Simulation summary

spinel zinc chromite was studied in DFT (r2SCAN), where its energy by which the lowest altermagnetic ordering is favored over its best non-AM competitor equals -2.8 meV per magnetic atom.
The (110) surface of Cu4SnS4 (Pnma) was studied in DFT (r2SCAN), where its work function equals 5.2 eV.
cubic boron monoarsenide (F-43m, cubic) was studied in DFT (PBEsol), where its formation enthalpy equals 0.0 eV/atom.
Within r2SCAN+rVV10, SrIn2I8 (C2/m) is found to have a formation enthalpy of -0.9 eV/atom.
Sb2S (P-3m1, trigonal) was studied in vdW-DF-cx, where its density equals 5.78 g/cm^3, its decomposition energy (negative if stable) equals 48 meV/atom and its total DOS at the Fermi energy equals 0.05 per eV per atom.
LaCu4Ga (Cmmm, orthorhombic) was studied in DFT (r2SCAN), where its bulk elastic modulus equals 106 GPa.
Ba2As2Se5 (P21) was studied in r2SCAN+rVV10, where its calculated VBM–CBM gap equals 1.2 eV. Measurements on it find a band gap of 1.45 eV (monoclinic Ba2As2Se5 type, powder, diffuse reflectance).
Within HSE06 with spin-orbit coupling, PdAuO2 (P2/m, monoclinic) is found to have a minimum direct gap minus fundamental gap from HSE06 with spin-orbit coupling of 0.47 eV and a spin–orbit lowering of the HSE06 gap Eg of 0.09 eV.
NiRh2Se4 (C2/m) was studied in DFT (r2SCAN), where its density equals 7.48 g/cm^3, its decomposition energy (negative if stable) equals 49 meV/atom, its cohesion energy equals 4.10 eV/atom and its total DOS at the Fermi energy equals 0.31 per eV per atom.
Within hybrid DFT (HSE06), Li2InAlS4 (I-4, tetragonal) is found to have a calculated direct band gap of 4.04 eV and a calculated band gap with SOC of 4.02 eV.
Sr2Mn2O5 (Pbam) was studied in r2SCAN+U, where its formation enthalpy equals -2.6 eV/atom.
Within DFT (r2SCAN), the (10-10) YCo3GeB surface (P6/mmm, hexagonal) is found to have a surface energy per unit area of 2.2 J/m^2.
Within the RPA on the spins' coupling (on r2SCAN+U's orbitals), V2SiO4 (Fd-3m) is found to have a RPA ferromagnetic stabilization energy of -315 meV per magnetic atom.
Ti4MoCo (P-3m1, trigonal) was studied in DFT (r2SCAN), where its density equals 6.26 g/cm^3, its decomposition energy (negative if stable) equals 95 meV/atom, its cohesion energy equals 4.93 eV/atom and its total DOS at the Fermi energy equals 0.85 per eV per atom.
Ag2BeSnTe4 (I-42m) was studied in DFT (r2SCAN), where its magnetization M equals 0.0 μB/atom.
Within r2SCAN+U, Mn3GeO6 (R3, rhombohedral) is found to have a bulk elastic modulus of 181 GPa.